Ca3Sn2Te7 (I4/mmm), at 2 GPa
functional: r2SCAN meta-GGA
average volume per atom: 33 A^3/atom

Se (P3121)
functional: AM05
calculated lowest direct bandgap: 0.478 eV
experimental value: smallest direct gap 1.95 eV (at an unstated temperature)

MnFeGa2F10 (C2/m), -1.5% biaxial strain in the (001) plane
functional: DFT (PBE)
remark: doubtful
energy difference ΔE with respect to the unstrained lattice: 2.209 meV/atom

galena (PbS)
functional: CHGNet 0.3.0 (machine-learned potential)
stiffness matrix element C11: 37.49 GPa
stiffness matrix element C12: 40.90 GPa
stiffness matrix element C44: 5.89 GPa
experimental value: C11 127 GPa (rock salt, 300 K), C12 29.8 GPa (cubic), C44 25 GPa (galena, single crystal, 298 K)

Rb2LiVO4 (Cmc21)
functional: r2SCAN meta-GGA
largest local magnetic moment (spin contribution): 0.000 Bohr magnetons

ordered Ga0.5Al1.5O3 (R3), +1.8% shear strain between [11-20] and [0001]
functional: DFT (PBE)
effective mass of electrons: 0.38 m_e

TiNbO4 (I-4m2), +2.4% biaxial strain in the (001) plane
functional: DFT (PBE)
lattice strain perpendicular to the (001) planes: -3.401 %

SnLa2TiO6 (R-3)
functional: r2SCAN meta-GGA
remark: doubtful
effective mass of electrons: 2.61 m_e

HfN (P63/mmc)
functional: DFT (PBE)
near-Fermi-level density of states (DOS, window half-width ≈ 0.2 eV): 0.254 states/eV per atom

AgCu2Al3 (Fmm2), +0.8% biaxial strain in the (001) plane
functional: r2SCAN meta-GGA
maximum distance from Cu to its first-shell neighbors: 2.733 Å
lattice strain perpendicular to the (001) planes: -0.883 %

ordered WS0.75Se1.25 (Pm), +2.4% shear strain between [010] and [001]
functional: r2SCANh
calculated lowest direct bandgap: 1.809 eV

Ta3N5 (Imm2), +1.5% biaxial strain in the (001) plane
functional: r2SCAN meta-GGA
cell parameter a: 3.480 Å
b: 10.79 Å
lattice parameter c: 5.029 Å
crystallographic density D_x: 10.78 g cm⁻³
average nearest-neighbor distance: 2.023 Å
d_min(N–first shell): 1.992 Å
experimental value: unstrained Ta3N5 (Ti3O5 type, C2/m): density 10.04 g/cm³ (calculated from lattice constants, electron diffraction)

ordered Zr0.5Ti0.5O2 (I-4m2)
functional: DFT (PBEsol)
calculated lowest direct bandgap: 2.470 eV
experimental value: Zr0.5Ti0.5O2 (alloy, Pbcn): band gap 3.65 eV (diffuse reflectance at room temperature)

AlVN2H (P-6m2), -1% biaxial strain in the (0001) plane
functional: DFT (PBEsol)
average volume per atom: 9 A^3/atom

TaW2MoTe8 (Pmm2)
functional: PET-OMat-S (machine-learned potential)
remark: doubtful: it includes the strain energy of another functional's geometry
formation enthalpy: -0.2 eV per atom

ordered Mg0.25Hg0.25Zn0.5 (Fm-3m)
functional: DFT (PBE)
near-Fermi-level density of states (DOS, window half-width ≈ 0.2 eV): 0.324 states/eV per atom
average electron speed at the Fermi level: 13.36 10⁵ m/s

KLaSn2O6 (I-42m), -2.25% biaxial strain in the (001) plane, other dimensions held
functional: DFT (PBEsol)
average nearest-neighbor distance: 2.134 Å
d_min(K–first shell): 2.667 Å
maximum distance from K to its first-shell neighbors: 3.453 Å

Rb4SnS4 (P-43m)
functional: DFT (PBE)
crystallographic density D_x: 3.069 g cm⁻³
average nearest-neighbor distance: 2.856 Å
cell parameter a: 6.830 Å
Rb-site bond length averaged over the 7 nearest neighbours: 3.483 Å

HfTi2Se6, sheet, +1.2% uniaxial strain in its plane, at right angles to a shortest lattice vector
functional: DFT (PBEsol)
energy difference ΔE with respect to the unstrained lattice: 0.871 meV/atom
σ_2D (uniaxial, tensile positive): 0.783 N/m

ordered In0.5Ga0.5Se, 2D form, +1.5% biaxial strain in its plane
functional: DFT (PBEsol)
remark: without LO-TO splitting
ω_max(Γ): 266 1/cm

NaGd4FeO8 (Cmmm)
functional: PBE+U
largest local magnetic moment (spin contribution): 6.860 Bohr magnetons

NaInSTe (I212121)
functional: PET-OMat-S (machine-learned potential)
remark: doubtful: it relaxed to a cell whose proportions differ from the given one's by over 8%
average volume per atom: 33 A^3/atom

TaWRe2P4 (Amm2)
functional: r2SCAN meta-GGA
average volume per atom: 15 A^3/atom

Ta2W2TiC5 (I4/mmm)
functional: AM05
calculated E_gap: 0.0 eV

TaW2MoS8 (P3m1)
functional: DFT-LDA
near-Fermi-level density of states (DOS, window half-width ≈ 0.4 eV): 0.174 states/eV per atom

Pd2SiGe (P21), -3% uniaxial strain along [010], other dimensions held
functional: PET-MAD-S 1.6 (machine-learned potential)
energy difference ΔE with respect to the unstrained lattice: 10.89 meV/atom
σ_uniaxial (tensile > 0): -7.926 GPa

10H-ZnS, -1.5% uniaxial strain along [11-20]
functional: DFT (PBEsol)
average volume per atom: 19 A^3/atom
experimental value: unstrained ZnS (10-layer polytype, P63mc): volume 19.76 Å³/atom (diffraction)

AlBiO3 (R-3), +2.4% biaxial strain in the (0001) plane, other dimensions held
functional: HSE06@PBE
calculated lowest direct bandgap: 4.459 eV

Al3As2Sb (Imm2)
functional: DFT (PBE)
remark: doubtful: it includes the strain energy of another functional's geometry
formation enthalpy: -0.4 eV per atom

Cu4In3Sn (Pmm2), +2.4% uniaxial strain along [001], other dimensions held
functional: r2SCAN meta-GGA
remark: doubtful
energy difference ΔE with respect to the unstrained lattice: 4.118 meV/atom

BiSbS3 (Cc)
functional: DFT (PBEsol)
average distance from the S site to the atoms in its nearest-neighbour shell: 2.685 Å

Fe2CoPd (Pmmm), -1% biaxial strain in the (010) plane
functional: DFT (PBEsol)
net magnetic moment μ: 1.9 μB per atom